Computed values

At the MACE-MPA-0 (machine-learned potential) level, ZrNbNO3 (P21) shows a lowest optical-branch frequency at the BZ center (negative for an imaginary mode) of 116.3 1/cm.
According to PBEsol, Na2Zn2SiSe (P4mm) (+1.5% biaxial strain in the (001) plane) has an energy relative to the unstrained structure of 2.037 meV/atom and a half-trace of the in-plane stress tensor (compression negative) of 1.241 GPa.
At the r²SCAN level, hexagonal YSb (#194) shows a volume per atom of 30.8 A^3/atom. When YSb (Fm-3m) is measured, the volume is 29.28 Å³/atom (diffraction).
According to r²SCAN, Mg4CuSe5 (I4/mmm) (remark: doubtful: it includes the strain energy of another functional's geometry) has a formation energy of -1.14 eV atom⁻¹.
According to r²SCAN, cubic ThPt2 (#227) (in the ThIr2 lattice) has a Poisson's ratio (Hill) of 0.330, an isotropic aggregate V_P of 4.376 km s⁻¹, a speed of sound (shear waves, polycrystal) of 2.205 km s⁻¹ and a Debye temperature from elastic wave velocities of 276.6 K.
According to PET-OMat-S (machine-learned potential), WMo3 (P2/m) (+1.5% uniaxial strain along [100]) has a volume per atom of 16.0 A^3/atom.
According to LDA, calcite-type CrBO3 has a lowest optical-branch frequency at the BZ center (negative for an imaginary mode) of 274.3 1/cm.
At the PBE level, Tb2Fe17C (C2/m) shows a cell length a of 9.596 Å, a b-axis length of 8.593 Å, a lattice parameter c of 6.406 Å and a β angle of the conventional unit cell of 98.80 °.
According to PET-MAD-S 1.6 (machine-learned potential), monoclinic Ga3AlSb2As2 (#8) has a lowest optical-branch frequency at the BZ center (negative for an imaginary mode) of 54.40 1/cm.
At the rVV10 level, Ge4SSe3 (Pm) (+2.4% uniaxial strain along [100]) shows a lowest optical-branch frequency at the BZ center (negative for an imaginary mode) of 29.88 1/cm.
According to optB88-vdW, trigonal ZrMoSe3Te (#156) (-0.8% (0001) biaxial strain) has a volume per atom of 24.7 A^3/atom.
According to PET-OMat-S (machine-learned potential), monoclinic Ga2In2PAs3 (#8) has a volume per atom of 26.0 A^3/atom.